Simulation summary

| Compound | Space group | experiment | Method | Remark | Formation enthalpy [eV/atom] |
|---|---|---|---|---|---|
| Rh2 Si1 | #62 | - | MACE-MPA-0 (machine-learned potential) | - | -0.74 |
| Ga4TeS3 | Cm | - | rVV10 | - | -0.61 |
| Al1 C4 Nb2 Ti1 | #12 | - | r²SCAN+SOC | - | -0.54 |
| Ag1 Co1 | #164 | - | hybrid DFT (HSE06) | doubtful: it includes the strain energy of another functional's geometry | 0.14 |
| Ag1 Ga1 Sc2 | #123 | - | SOGGA | doubtful: it includes the strain energy of another functional's geometry | -0.48 |
| Al1 Na2 Sc1 Se3 Te1 | #12 | - | hybrid DFT (HSE06) | - | -1.32 |
| N1 Ti2 | #162 | N1 Ti2 (P42/mnm): formation enthalpy = -397.4 kJ/mol, or -1.373 eV/atom (handbook value quoted as experimental) | vdW-DF2 | doubtful: it includes the strain energy of another functional's geometry | -1.17 |
| Cr1 Mo2 N4 V1 | #187 | - | DFT-PBEsol | - | -0.80 |
| Au4 In3 Pd2 | #15 | - | PET-OMat-S (machine-learned potential) | - | -0.27 |
| Sc6Ru5Sn | Immm | - | DFT-PBEsol | - | -0.58 |
| Au1 Ba1 Mg1 | #189 | - | hybrid DFT (HSE06) | doubtful: it includes the strain energy of another functional's geometry | -0.52 |
| Ga4 In4 S1 Se1 Te6 | #6 | - | DFT-PBEsol | - | -0.29 |
| Ag1 Co1 Nb1 Ni3 | #160 | - | DFT (LDA) | - | -0.16 |
| B2 Cr2 Ni1 | #71 | - | DFT (LDA) | doubtful: it includes the strain energy of another functional's geometry | -0.45 |
| Pd2 S1 Se3 | #164 | - | vdW-DF3-opt1 | doubtful: it includes the strain energy of another functional's geometry | -0.31 |
| Ac1 Br1 O1 | #129 | - | DFT (LDA) | doubtful: it includes the strain energy of another functional's geometry | -3.37 |